Computed values

Q: What does PBEsol give for AuHg [P63/mmc]?
A: The lowest optical phonon at the zone centre (negative if imaginary) is 71.28 cm⁻¹.

Task: estimate the PBE+D3(BJ) result for VPtS4 [P2/m].
Answer: net moment 0.18 μB/atom

Task: estimate the LAK result for tetragonal MnFeNi<sub>6</sub> [P4/mmm, tetragonal].
Answer: density of states within about 0.2 eV of the Fermi level 0.342 states/eV per atom, spin polarisation near the Fermi level -19.41 % and largest spin moment on one atom 3.713 μB

Q: What does PBE give for tetragonal In<sub>5</sub>Sb<sub>4</sub>Bi [I-4m2, tetragonal]?
A: The lowest optical phonon at the zone centre (negative if imaginary) is 26.06 cm⁻¹.

Q: What does PBE give for rhombohedral ScBi<sub>2</sub>AlO<sub>6</sub> [R3, rhombohedral] ((0001)-plane biaxial strain: +2%) (remark: doubtful)?
A: The hole mass (harmonic mean over directions) is 2.404 m_e.

Task: estimate the r2SCAN result for CdMnVO4 [Cmcm].
Answer: largest spin moment on one atom 4.400 μB

Q: What does PBE+D3(BJ) give for trigonal InGaS<sub>2</sub> [P3m1, trigonal]?
A: The density is 4.326 g/cm³, the mean distance to the nearest neighbour is 2.445 Å, the lattice constant a is 3.731 Å, the lattice constant c is 31.68 Å and the mean distance from the S site to its 3 nearest neighbours is 2.445 Å.

Task: estimate the MS2 result for orthorhombic LaAu [Cmcm, orthorhombic] ((001)-plane biaxial strain: -1%).
Answer: density of states within about 0.2 eV of the Fermi level 0.705 states/eV per atom and mean Fermi velocity 4.453 10⁵ m/s

Task: estimate the LDA result for cubic Y<sub>4</sub>Sb<sub>2</sub>S<sub>3</sub> [P-43m, cubic].
Answer: calculated band gap 0.00 eV

Task: estimate the HSE06@PBE result for trigonal Mg<sub>2</sub>ZnO<sub>3</sub> [P3m1, trigonal].
Answer: calculated band gap 3.84 eV

Task: estimate the PBE result for monoclinic Sc<sub>4</sub>AlN<sub>5</sub> [C2/m, monoclinic].
Answer: mean distance from the Al site to its 6 nearest neighbours 2.159 Å

Task: estimate the PBEsol result for tetragonal TiCo<sub>2</sub>Ag [P4/mmm, tetragonal].
Answer: density 8.994 g/cm³, mean distance to the nearest neighbour 2.575 Å, lattice constant a 3.831 Å, lattice constant c 3.442 Å and mean distance from the Ag site to its 8 nearest neighbours 2.575 Å

Q: What does PBEsol give for orthorhombic Mg<sub>2</sub>Zn<sub>3</sub>O<sub>5</sub> [Imm2, orthorhombic] (+1% (010) biaxial strain, out-of-plane dimension fixed)?
A: The calculated band gap is 1.31 eV.
When Zn0.6Mg0.4O (alloy, wurtzite, P63mc) is measured, the optical gap is 4.35 eV (film, 298 K, approximate, excitonic absorption edge, barrier layers, optical transmittance).

Task: estimate the SevenNet-l3i5 (machine-learned potential) result for trigonal CrMoN<sub>2</sub> [P-3m1, trigonal].
Answer: lowest optical phonon at the zone centre (negative if imaginary) 81.63 cm⁻¹

Q: What does PET-OMAD-S (machine-learned potential) give for Cs2Cu2Br3Cl3 [Fmm2]?
A: The shear modulus (Hill average) is 9.06 GPa, the Young's modulus (Hill average) is 22.84 GPa, the Poisson's ratio (Hill average) is 0.261, the longitudinal speed of sound in a polycrystal is 2.510 km/s, the transverse speed of sound in a polycrystal is 1.428 km/s and the elastic Debye temperature is 156.3 K.

Q: What does PET-OMat-S (machine-learned potential) give for rhombohedral Li<sub>8</sub>NbO<sub>6</sub> [R-3, rhombohedral]?
A: The volume is 8.9 Å³/atom.

Task: estimate the PBEsol result for tetragonal Sr<sub>2</sub>RuTaO<sub>6</sub> [P4/mmm, tetragonal] ((001)-plane biaxial strain: +1.6%).
Answer: volume 12.9 Å³/atom

Task: estimate the HSE06@PBE result for α-quartz-type GaAsO4 [P3121] (+1.6% biaxial strain in the (10-10) plane).
Answer: calculated band gap 5.09 eV

Task: estimate the PBE result for hexagonal WSe<sub>3</sub> [P6/mmm, hexagonal].
Answer: density of states within about 0.4 eV of the Fermi level 0.754 states/eV per atom

Q: What does PBEsol give for orthorhombic ScInAlN<sub>3</sub> [Imm2, orthorhombic]?
A: The mean electron mass is 0.52 m_e.

Q: What does PET-MAD-S 1.6 (machine-learned potential) give for ilmenite MgTiO<sub>3</sub> (remark: without LO-TO splitting)?
A: The top optical phonon is 694 cm-1.
When MgTiO3 (R-3) is measured, the highest zone-centre phonon is 714 cm⁻¹ (powder, 293 K, Raman spectroscopy).

Task: estimate the PBEsol result for trigonal YScGaN<sub>3</sub> [P3m1, trigonal].
Answer: elastic constant C13 100.2 GPa, elastic constant C33 378.7 GPa, elastic constant C44 80.53 GPa, Poisson's ratio (Hill average) 0.311, longitudinal speed of sound in a polycrystal 7.245 km/s and transverse speed of sound in a polycrystal 3.793 km/s

Task: estimate the PBE result for tetragonal La<sub>2</sub>O<sub>2</sub>Te [I4/mmm, tetragonal].
Answer: density 6.436 g/cm³, mean distance to the nearest neighbour 2.632 Å, lattice constant a 4.135 Å, lattice constant c 13.20 Å and mean distance from the La site to its 4 nearest neighbours 2.390 Å
As measured, La2O2Te (I4/mmm) has a = 4.113, c = 13.08 Å (diffraction).

Task: estimate the PBE result for monoclinic TiVGeSi<sub>3</sub> [C2, monoclinic] (-1.6% axial strain in the [001] direction).
Answer: longest distance from Ti to its first shell of neighbours 2.830 Å and mean transverse strain 0.365 %

Q: What does TPSS give for hexagonal YFeO<sub>3</sub> [P6<sub>3</sub>/mmc, hexagonal] (FM)?
A: The net moment is 0.92 μB/atom.

Task: estimate the PBE+rVV10L result for trigonal Ti<sub>2</sub>S<sub>3</sub>Se [P3m1, trigonal] (remark: doubtful).
Answer: density of states within about 0.2 eV of the Fermi level 0.270 states/eV per atom

Q: What does HSE06@PBE give for zincblende ZnS (-2.4% axial strain in the [110] direction)?
A: The calculated band gap is 3.07 eV.
Experiment gives unstrained ZnS (zincblende, F-43m) a band gap of 3.8 eV (direct).

Task: estimate the WC result for rhombohedral KLiNb<sub>2</sub>O<sub>6</sub> [R3, rhombohedral] (at the lattice parameters of LiAgNb<sub>2</sub>O<sub>6</sub>).
Answer: calculated band gap 3.51 eV

Q: What does PBE give for an ultrathin sheet of Mo<sub>2</sub>SSe<sub>3</sub>?
A: The mean distance to the nearest neighbour is 2.477 Å, the height between the outermost atoms is 3.395 Å, the lattice constant a is 3.285 Å, the lattice constant b is 5.686 Å and the mean distance from the Mo site to its 6 nearest neighbours is 2.510 Å.

Q: What does GLLB-SC give for InAl3Sb4 [Amm2] (+2% uniaxial strain along [001], other dimensions held)?
A: The hole mass (harmonic mean over directions) is 0.140 m_e.

Task: estimate the LAK result for tetragonal NaBiS<sub>2</sub> [I4<sub>1</sub>/amd, tetragonal] ((001)-plane biaxial strain: -1%).
Answer: calculated smallest direct gap 1.411 eV
Experimentally, NaBiS2 (alloy, Fm-3m) has a band gap of 1.4 eV (nanostructure, optical absorption).

Task: estimate the LDA result for orthorhombic Mn<sub>3</sub>Co [Cmmm, orthorhombic].
Answer: density 9.122 g/cm³, mean distance to the nearest neighbour 2.355 Å, lattice constant a 2.660 Å, lattice constant b 3.904 Å, lattice constant c 7.844 Å and mean distance from the Mn site to its 8 nearest neighbours 2.363 Å